Simulation summary

rhombohedral carborundum [R3m, #160], (112̄0) facet, 4.6-Å-thick slab
functional: DFT (LDA)
work function φ: 5.27 eV
experimental value: SiC (phase not stated): work function = 3.5 eV (apparent (Richardson) work function, thermionic emission)

orthorhombic thallium(I) metavanadate [Pbcm, #57], (010) facet, 21.9-Å-thick slab
functional: DFT-PBEsol
mean nearest-neighbour distance: 1.895 Å
film thickness (nucleus to nucleus): 21.24 Å
shortest interatomic distance d_min: 1.607 Å

monoclinic Na₂LiN₃C₃O₃ [Cm, #8]
functional: HSE06@PBE
calculated energy band gap: 5.92 eV

rhombohedral YAlN₂ [R3̄m, #166], (112̄0) facet, 6.4-Å-thick slab
functional: DFT (LDA)
ionisation energy: 3.56 eV

GaAl2In2Sb5 [Cm]
functional: DFT-PBEsol
directional harmonic mean hole mass ⟨1/mh*⟩⁻¹: 0.064 m_0
mixing energy relative to GaAl₄Sb₅ and GaIn₄Sb₅ in the Imm2 structure: 2.416 meV per atom

orthorhombic indium(II) selenide [Pnnm, #58], (010) facet, 16.7-Å-thick slab
functional: PW91
work function φ: 4.47 eV
experimental value: InSe (R3m): work function = 4.5 eV ((001) face, XPS secondary-electron cutoff)

gallium mononitride, (101̄0) thin film, ~11 Å thick, outermost Ga replaced by Sc
functional: vdW-DF-cx
ionisation energy: 3.15 eV

B27 titanium monosilicide, (010) facet, 7.2-Å-thick slab
functional: DFT (LDA)
DOS within ~0.2 eV of EF: 0.704 states/eV per atom

B19 MoIr [Pmma, #51]
functional: PET-OMAD-S (machine-learned potential)
ΔEf: -0.33 eV/atom

Zr6C5N [P-3m1], neutral Zr vacancy (site 1 of 3), 36-atom cell, from the pure elements
functional: SevenNet-l3i5 (machine-learned potential)
defect formation energy: 6.10 eV

monoclinic LaYNb₂O₈ [C2, #5]
functional: TPSS
calculated max. energy gap near EF: 3.932 eV
calculated occupied-unoccupied gap: 3.932 eV

oP10-iron tetraboride, (010) facet, 5.3-Å-thick slab
functional: PET-OMat-S (machine-learned potential)
surface energy: 3.87 J m⁻²

InBi, (100) film, about 12 Å thick
functional: DFT (LDA)
remark: doubtful
DOS within ~0.2 eV of EF: 0.564 states/eV per atom

TaTe4 [P4/mcc], (110) surface, 18.4 Å film
functional: DFT-PBEsol
work function φ: 4.09 eV

monoclinic Zn₂CdGa₂GeO₈ [Cm, #8]
functional: DFT-PBE
remark: doubtful
directional harmonic mean hole mass ⟨1/mh*⟩⁻¹: 2.408 m_0

orthorhombic ordered TiNiGe₀.₅Si₀.₅ [Pmn2₁, #31]
functional: MACE-MPA-0 (machine-learned potential)
VRH shear modulus G: 79.90 GPa
modulus of elasticity (Hill average): 205.6 GPa
νH: 0.287
polycrystalline P-wave velocity: 6.492 km s⁻¹
polycrystalline shear wave velocity: 3.550 km s⁻¹
Debye temperature ΘD from the average sound velocity: 492.5 K

monoclinic Sn₂Si₄C₅Ge [Pm, #6], neutral antisite C on the Sn sublattice (CSn) (4-fold site), supercell size: 24 atoms, reference: pure elements
functional: PET-OMat-S (machine-learned potential)
defect formation energy: 1.64 eV

monoclinic CoNiGeSi [P2₁, #4], (100) facet, 9.2-Å-thick slab
functional: DFT (r2SCAN)
remark: doubtful: it includes the strain energy of another functional's geometry
surface energy: 1.31 J m⁻²

β-anhydrous magnesium chloride [P3̄m1, #164], neutral Mg vacancy (VMg), biaxially strained by +1% in the (0001) plane, supercell of 27 atoms, magnesium-rich
functional: rVV10
defect formation energy: 7.81 eV

Ni2GaAl2 [P3m1], (11-20) surface, 8.0 Å film
functional: DFT (LDA)
work function φ: 4.81 eV

hexagonal Hf₄AlN₃ [P6₃/mmc, #194], neutral antisite Al on the N sublattice (AlN) (site 1 of 2), cell size N_atoms = 48
functional: DFT-PBE
mean outward relaxation of the nearest neighbours around the defect: 0.207 Å
maximum change in position of a host atom: 0.328 Å

SiGe [Pm], neutral Si vacancy (site 1 of 4), 32-atom cell, Ge-rich
functional: PW91
remark: doubtful: it includes the strain energy of another functional's geometry
defect formation energy: 3.05 eV

hexagonal CaLiAs [P6̄2m, #189], (101̄0) facet, 18.6-Å-thick slab
functional: PET-OMat-S (machine-learned potential)
surface energy: 0.86 J m⁻²

orthorhombic ordered Mg₀.₂Zn₀.₈Se₀.₂Te₀.₈ [Imm2, #44]
functional: DFT-PBE
bulk modulus B0: 43 GPa

monoclinic Sc₂GeSiO₇ [Cm, #8]
functional: DFT-PBE
average distance from Sc to its 6 nearest neighbors: 2.143 Å

Cu3Sn [Pmmn]
functional: DFT-PBE
ΔEf: 0.01 eV/atom
experimental value: formation enthalpy = -32.8 kJ/mol, or -0.085 eV/atom (orthorhombic Cu3Ti type)

β-lithium orthophosphate [Pmn2₁, #31], F at the O position (FO) (site 2 of 3), 1 out of 16
functional: DFT-PBEsol
total magnetization of the cell: 0.999 Bohr magnetons
max. atomic spin moment ms: 0.281 Bohr magnetons

tetragonal dinickel boride [I4/mcm, #140], neutral B vacancy (VB), 24-site supercell, μ_B at the B-rich limit
functional: DFT-PBEsol
defect formation energy: 1.48 eV

hexagonal HCdOCl [P6₃mc, #186], S at the Cl position (SCl), 1 out of 8
functional: DFT-PBEsol
remark: doubtful: it includes the strain energy of another functional's geometry
energy of substitution: 2.70 eV

WN [P3m1], neutral N vacancy, 36-atom cell
functional: DFT (r2SCAN)
DOS within ~0.4 eV of EF: 0.634 states/eV per atom

rhombohedral ordered In₀.₅Ga₀.₅Se₀.₅Te₀.₅ [R3m, #160]
functional: SevenNet-0+D3(BJ) (machine-learned potential)
VRH shear modulus G: 7.79 GPa
modulus of elasticity (Hill average): 20.77 GPa
single-crystal elastic constant C11: 42.04 GPa
single-crystal elastic constant C12: 18.88 GPa
single-crystal elastic constant C13: 11.79 GPa
single-crystal elastic constant C33: 26.09 GPa

tetragonal FeCo₂Ni₃ [P4mm, #99], (110) facet, 3.5-Å-thick slab
functional: AM05
remark: doubtful: it includes the strain energy of another functional's geometry
surface energy: 3.00 J m⁻²